Simulation summary

| crystal | space group | case | method | result | observed |
|---|---|---|---|---|---|
| Al2PAs | R3m | +2.4% biaxial strain in the (0001) plane, other dimensions held | DFT (LDA) | energy relative to the unstrained cell 14.69 meV/atom; mean in-plane stress, positive in tension 4.407 GPa | - |
| Hf3ZrSe8 | - | sheet, +1.5% biaxial strain in its plane | RPBE+SOC | ionization potential 5.47 eV | - |
| rock-salt aluminum nitride | - | at 3 GPa | DFT-r2SCAN | volume 8.1 Å³/atom | AlN (P63mc) at ambient pressure: volume 10.43 Å³/atom (diffraction) |
| ordered Mg0.4Cd0.4Hg0.2Se | #160 | - | PBE+D3(BJ) | electron effective mass 0.07 m_e | - |
| MoReSe4 | - | sheet | DFT (LDA) | work function 4.57 eV | - |
| H2TiWO6 | #146 | - | DFT-PBE | electron effective mass 0.75 m_e | - |
| GaSc2N3 | #71 | +3.6% uniaxial strain along [100] | DFT-PBEsol | volume 10.9 Å³/atom | - |
| GaIn2ScO6 | #146 | -3.6% biaxial strain in the (0001) plane | r²SCAN+D3(BJ) | volume 11.1 Å³/atom | - |